VO₂ (space group Pbcn)
functional: DFT-PBEsol
volume: 10 Å3/atom
lab value: VO2 (P21/c): volume = 9.79 Å³/atom (diffraction)

LuYAu₂Si₂ (space group P-6m2)
functional: DFT-r2SCAN
volume: 20 Å3/atom